DFT results

| Crystal | Symmetry | Case | Theory | Remark | Result | measured |
|---|---|---|---|---|---|---|
| Al2 B3 Ga1 N6 | P3m1, #156 | - | WC | - | orientationally averaged effective hole mass (harmonic average) 0.716 mₑ | - |
| C5 Si5 Sn1 Zr1 | P3m1, #156 | - | rSCAN | - | DOS within ~0.4 eV of EF 0.174 states/eV per atom | - |
| Tl2As2SnS6 | P-3 | +1.2% biaxial strain in the (0001) plane | PBE | - | electron effective mass 0.53 mₑ | - |
| magnesium zinc oxide MgZn2O3 | Cmc21, #36 | under biaxial strain of +2% in the (010) plane, other dimensions fixed | PBE | - | electron effective mass 0.22 mₑ | - |
| europium tin phosphide Eu2SnP2 | Ibam, #72 | - | PBE+U | - | unit cell dimension a 7.764 Å; b lattice parameter 11.82 Å; cell length c 6.265 Å | - |
| zirconium hafnium oxide ZrHfO4 | P-4m2, #115 | ε_biax = +2% in the (001) plane | AM05 | - | E_strain 14.95 meV atom⁻¹; mean biaxial stress (tension positive) 10.78 GPa | - |
| As4 C2 Nb3 Ta3 | P-3m1, #164 | - | MACE-MPA-0 (machine-learned potential) | - | B0 176 GPa | - |
| Li-Rh-Ga compound LiRhGa2 | Fm-3m, #225 | - | r²SCAN | - | DOS within ~0.2 eV of EF 0.349 states/eV per atom; Fermi-surface average of vF 8.977 10⁵ m/s | - |
| tetragonal BiOCl | P4/nmm | - | PBE+D3(BJ) | - | unit cell dimension a 3.907 Å; cell length c 7.328 Å; theoretical density 7.730 g cm⁻³; mean nearest-neighbour (NN) spacing 2.576 Å | a = 3.883, c = 7.347 Å (tetragonal), density = 7.72 g/cm³ (bismoclite) |
| Br1 Cu1 Hg1 S1 | Pmma, #51 | under biaxial strain of +3% in the (100) plane, other dimensions fixed | PBE | - | E_strain 9.815 meV atom⁻¹; mean biaxial stress (tension positive) 1.994 GPa | - |
| hexagonal NiS | - | - | rSCAN | - | DOS within ~0.2 eV of EF 0.620 states/eV per atom; Fermi-surface average of vF 3.501 10⁵ m/s | - |
| C2 Ge5 Si5 | P3m1, #156 | - | MACE-MPA-0 (machine-learned potential) | without LO-TO splitting | ω_max(Γ) 644 cm⁻¹ | - |
| tantalum vanadium silicide Ta2VSi6 | C222, #21 | - | LAK | doubtful: it includes the strain energy of another functional's geometry | E_f -0.34 eV atom⁻¹ | - |
| Cu2S | P43212 | -1% uniaxial strain along [110] | r²SCAN | - | cell volume per atom 14.5 Å3/atom | unstrained Cu2S (P43212): volume = 15.02 Å³/atom (diffraction) |
| O2 Si1 | P1, #1 | ε_biax = -2% in the (001) plane | PBEsol | - | calculated minimum direct energy gap 5.766 eV | unstrained O2 Si1 (P42/mnm): optical gap = 8.75 eV (single crystal, 290 K, optical absorption threshold) |
| lanthanum cobalt tin oxide La2CoSnO6 | P4/mmm, #123 | - | PET-OMat-S (machine-learned potential) | - | cell volume per atom 13.1 Å3/atom | - |
| vanadium tungsten nitride V2W5N7 | Amm2, #38 | - | PBE | - | DOS within ~0.4 eV of EF 0.501 states/eV per atom; Voigt–Reuss–Hill shear modulus 195.5 GPa; E_VRH 495.8 GPa | - |
| tantalum niobium carbide TaNbC | P3m1, #156 | ε_biax = +1.5% in the (10-10) plane | PBEsol | - | calculated VBM–CBM gap 0.00 eV | - |
| Pt1 S2 Sn1 Te2 | P2/m, #10 | ε_biax = +0.75% in the (001) plane | PBEsol | - | DOS within ~0.2 eV of EF 0.234 states/eV per atom; E_strain 0.487 meV atom⁻¹; mean biaxial stress (tension positive) 0.552 GPa | - |
| Tl-Al compound Tl3Al | P-6m2, #187 | 1 GPa | PBE | - | cell volume per atom 27.2 Å3/atom | - |
| Ge4 Si1 | C2/m, #12 | - | HSE06@PBE | - | calculated VBM–CBM gap 0.76 eV | Ge0.8Si0.2 (alloy, Fd-3m): band gap = 0.86 eV (single crystal) |
| niobium molybdenum nitride NbMo2N3 | P-6m2, #187 | - | PET-MAD-S 1.6 (machine-learned potential) | - | Debye characteristic temperature from elastic data 689.0 K | - |
| Mo1 S1 Se1 | - | atomically thin sheet | HSEsol | - | calculated VBM–CBM gap 2.10 eV | - |
| magnesium zinc oxide MgZnO2 | R3m, #160 | - | LDA | - | direction-averaged optical dielectric constant 3.912 | - |